First-principles data

* HfPd2In in P4/mmm, no. 123, ε_biax = -0.8% in the (001) plane: r2SCAN volume 18 Å3/atom
* Sc6WO12 in R-3, -2.4% biaxial strain in the (0001) plane: r2SCAN volume 11 Å3/atom [lab value: unstrained Sc6WO12 (R-3): volume 11.64 Å³/atom (diffraction)]
* Pd2Ni in I4/mmm, no. 139, NSP calculation: r2SCAN D(E) averaged from about 0.4 eV below to about 0.4 eV above EF 1.880 states/eV per atom, ΔE relative to the ferromagnetic (FM) start 278.6 meV per Ni atom
* zircon-type lutetium orthovanadate in I41/amd, no. 141, -0.5% [110] uniaxial strain: r2SCAN a 7.029 angstrom, lattice parameter c 6.233 angstrom, mass density 6.254 g/cc, average nearest-neighbor distance 1.800 angstrom, shortest center-to-vertex distance in the V coordination polyhedron 1.710 angstrom, maximum first-shell V–neighbour separation r_max 1.710 angstrom [lab value: unstrained LuVO4 (zircon type, I41/amd): density 6.23 g/cm³; unstrained LuVO4 (zircon, I41/amd): a = 7.026, c = 6.231 Å]
* Mg2Cd2SSe3 in P3m1, no. 156: HSE06 single-crystal elastic constant C33 82.03 GPa, single-crystal elastic constant C44 15.51 GPa, Poisson's ratio (Hill) 0.351, longitudinal wave velocity of the polycrystalline aggregate 4.227 km/s, shear sound speed (polycrystalline) 2.023 km/s, θD^el 226.6 K
* Zr2Hf2S7Se in Cm, no. 8, under an applied pressure of 4 GPa: MS0 computed energy band gap 0.5 eV
* Ir3SiO8 in Immm, no. 71, same cell size and shape as Ir3RuO8: HSE06 computed energy band gap 0.0 eV
* Ga2Bi2Te5 in P-3m1, no. 164: TM (remark: doubtful: it includes the strain energy of another functional's geometry) formation energy per atom -0.2 eV atom⁻¹
* Cs2RbAsF6 in Fm-3m, no. 225: r2SCAN computed smallest valence-to-conduction band gap at the same k-point 4.983 eV
* Pb3CdS4 in P4/mmm, no. 123: r2SCAN electron effective mass 0.34 m0
* ScICl in P-1, no. 2: MACE-MPA-0 (machine-learned potential) (remark: doubtful: it includes the strain energy of another functional's geometry) formation energy per atom -1.6 eV atom⁻¹
* Y2SnC in P63/mmc, no. 194, -2.4% [11-20] uniaxial strain: PBEsol volume 22 Å3/atom